Computed values

crystal, space group, case, theory, remark, result, experiment
NiSn2Y6, "P-62m, hexagonal", -, DFT-PBEsol, -, density of states N(E) averaged over approximately EF ± 0.4 eV 1.234 states/eV per atom, -
C2InPTa4, "P-6m2, hexagonal", "neutral P antisite on the C site, relative to the pure elements, supercell of 32 atoms", WC, doubtful: it includes the strain energy of another functional's geometry, formation energy E_f 1.5 eV, -
Hf3Zn2, "P4/mmm, tetragonal", -, PET-MAD-S 1.6 (machine-learned potential), -, modulus of rigidity (Hill average) 33.48 GPa; VRH Young's modulus 91.18 GPa; stiffness matrix element C11 144.0 GPa; stiffness matrix element C12 84.35 GPa; stiffness matrix element C13 101.9 GPa; stiffness matrix element C33 123.8 GPa, -
PdSr4Zn3, "Pmm2, orthorhombic", "neutral Sr vacancy (next to 4 Pd, 6 Sr and 3 Zn), relative to the pure elements, supercell of 32 atoms", MACE-MPA-0 (machine-learned potential), -, formation energy E_f 1.8 eV, -
Fe3Al, -, "(10-10) film, about 9 Å thick ({10-10} on the underlying hexagonal axes), with Ni for the outermost Fe", DFT (r2SCAN), -, density of states N(E) averaged over approximately EF ± 0.2 eV 0.777 states/eV per atom; spin polarization near the Fermi level -50.63 %; largest atomic spin magnetic moment 2.679 Bohr magnetons, -
Ba2H2Te, "I4/mmm, tetragonal", -, hybrid DFT (HSE06), -, calculated electronic band gap 2.4 eV, -
Mn5MoV4, "P4/mmm, tetragonal", "(110) surface, 4.0 Å slab", hybrid DFT (HSE06), -, electron work function 4.6 eV, -
K2PRb, "Fm-3m, cubic", "(110) surface, 14.0 Å slab", hybrid DFT (HSE06), -, calculated electronic band gap 0.8 eV, -
rutile GeO2, P42/mnm, "(100) surface, 4.4 Å film", DFT (r2SCAN), -, electron affinity (EA) 5.8 eV, -
AlFe3Ga, "R-3m, rhombohedral", -, SevenNet-0 (machine-learned potential), -, enthalpy of formation -0.2 eV atom⁻¹, -
Ti3ZnN, P63/mmc, "(10-10) surface, 9.8 Å film", DFT (LDA), doubtful: it includes the strain energy of another functional's geometry, surface energy per unit area 2.3 J m-2, -
Ba4SbTe2Br, I4/mmm, "(100) surface, 6.9 Å film", hybrid DFT (HSE06), -, average nearest-neighbour interatomic distance 3.390 Å; slab thickness d between the centres of the outermost atoms 3.669 Å; shortest interatomic distance 3.307 Å, -
Ba3ScZr2O9, P-3m1, "neutral Ba-on-Zr antisite, 30-atom cell, from the pure elements", hybrid DFT (HSE06), doubtful: it includes the strain energy of another functional's geometry, formation energy E_f 6.4 eV, -
Br6CsFrMn2, "P-6m2, hexagonal", -, DFT (r2SCAN), not the ground state; doubtful, reciprocal of the direction-averaged inverse hole effective mass 1.258 mₑ, -
Mg3MnO4, "I4/mmm, tetragonal", "(100) surface, 8.5 Å slab", HSE12, not the ground state, largest atomic spin magnetic moment 4.398 Bohr magnetons, -
MnNiSTe, "R3m, rhombohedral", "neutral Ni antisite on the S site, supercell size: 28 atoms", r2SCAN+rVV10, -, mean radial shift ⟨Δr⟩ of the defect's first neighbours (negative if inward) -0.268 Å; largest atomic shift in the host crystal 0.650 Å, -
AuC2Na, "P4/mmm, tetragonal", "(110) surface, 7.9 Å slab", SevenNet-0 (machine-learned potential), -, surface energy per unit area 0.1 J m-2, -
CoFe2Nb3Ti6, "Cmmm, orthorhombic", -, AM05, doubtful: it includes the strain energy of another functional's geometry, enthalpy of formation -0.2 eV atom⁻¹, -
γ-TeO2, P212121, -, hybrid DFT (HSE06), -, calculated largest energy gap near the Fermi level 4.250 eV; calculated gap between the highest occupied and lowest unoccupied levels 4.250 eV, "TeO2 (P41212): optical gap = 3.69 eV (from a Tauc plot for an indirect gap, at room temperature, by diffuse reflectance, on a powder)"
GdPdSb, "P63mc, hexagonal", "(10-10) surface, 11.8 Å slab", DFT-PBEsol, -, density of states N(E) averaged over approximately EF ± 0.2 eV 0.253 states/eV per atom; spin polarization near the Fermi level 38.05 %; largest atomic spin magnetic moment 6.974 Bohr magnetons, -
MgSTe3Zn3, "Pm, monoclinic", "P dopant on a Te site (next to 2 Mg and 2 Zn), 1/12 substitution", mBEEF, -, calculated largest energy gap near the Fermi level 1.303 eV; calculated gap between the highest occupied and lowest unoccupied levels 0.000 eV, -
AlCo2Si2, "P-3m1, trigonal", "Au dopant on an Al site, 1/6 substitution", DFT (LDA), -, density of states N(E) averaged over approximately EF ± 0.4 eV 0.397 states/eV per atom, -
Ta3W2Mo, P4/mmm, -, DFT (r2SCAN), -, mean atomic volume 17 Å³ per atom, -
BiHfMg, "P4/nmm, tetragonal", "(100) surface, 10.8 Å slab", DFT-PBEsol, -, density of states N(E) averaged over approximately EF ± 0.2 eV 0.497 states/eV per atom, -
Al4PAs3, P3m1, "Si substituting for As (site 2 of 3), 1 in 12", DFT-PBEsol, -, substitutional energy 2.0 eV, -
SrAu6Si, R-3m, "(11-20) surface, 10.1 Å film", BEEF-vdW, -, electron work function 4.8 eV, -
Nb2Ni, "C2/m, monoclinic", -, hybrid DFT (HSE06), -, mean atomic volume 15 Å³ per atom, -
MnPd2Sn, "Fm-3m, cubic", "(110) surface, 6.7 Å slab", hybrid DFT (HSE06), -, calculated electronic band gap 0.0 eV, -
ZnAg4, Immm, -, r2SCAN+rVV10, -, density of states N(E) averaged over approximately EF ± 0.4 eV 0.265 states/eV per atom, -
RuAuZn2, P4/mmm, "neutral Zn-on-Au antisite, 32-atom cell, from the pure elements", optB88-vdW, doubtful: it includes the strain energy of another functional's geometry, formation energy E_f -0.2 eV, -
Cs5F4H, "I4/m, tetragonal", "(110) surface, 6.7 Å slab", PET-MAD-S 1.6 (machine-learned potential), -, surface energy per unit area 0.2 J m-2, -
tetragonal strontium cobalt tungstate, -, "(100) surface, 5.5 Å slab", hybrid DFT (HSE06), not the ground state; doubtful: this k-mesh is coarse for a metal, electron affinity (EA) 2.4 eV, -